First-principles data

ordered Cs₁.₅Rb₀.₅CuAs₀.₅P₀.₅ (Pm) by vdW-DF3-opt1 => volume 31.2 Å³ per atom
ZnSiO3 (Amm2) by vdW-DF-cx => volume 12.9 Å³ per atom; vs measured: ZnSiO3 (C2/c): volume = 11.05 Å³/atom (diffraction)
Ta3MoGa2C2 (P3m1) by r2SCAN meta-GGA => volume 14.0 Å³ per atom
MgPt₅P (P4/mmm) by r2SCAN+rVV10 => volume 15.1 Å³ per atom
GdIr2Ga2 (I4/mmm), +1% uniaxial strain along [001] by MS-B86bl => volume 17.8 Å³ per atom
MoW₂Mn₆Pt₃ (C2/m) by MACE-MPA-0 (machine-learned potential) => volume 13.9 Å³ per atom
Ca2RhPdZn (Cm) by HSEsol => volume 20.2 Å³ per atom
Ta4Co3 (P6/mmm) by TPSS => volume 14.4 Å³ per atom
Ti₂NbC₂Si (P6₃mc) by N12 => volume 11.8 Å³ per atom
ScHfN (P-6m2) by rMS-RPBEl => volume 15.6 Å³ per atom
Tl6Si5 (R-3c) by r2SCAN+D3(BJ)-ATM => volume 25.4 Å³ per atom
Mg6SnO8 (Fm-3m) by DFT (PBEsol) => volume 10.4 Å³ per atom
NbSiBi (P4/nmm) by HSE06 hybrid DFT => volume 19.2 Å³ per atom
Zr₂In₂N (R3̄m) by r2SCAN+D3(BJ)-ATM => volume 19.1 Å³ per atom
VB₂ (R3̄m), -1.6% uniaxial strain along [0001] by DFT (PBEsol) => volume 8.1 Å³ per atom; vs measured: unstrained VB2 (P6/mmm): volume = 7.93 Å³/atom (295 K, diffraction)
Hf₂WAu (P4/mmm) by HSE06 hybrid DFT => volume 19.0 Å³ per atom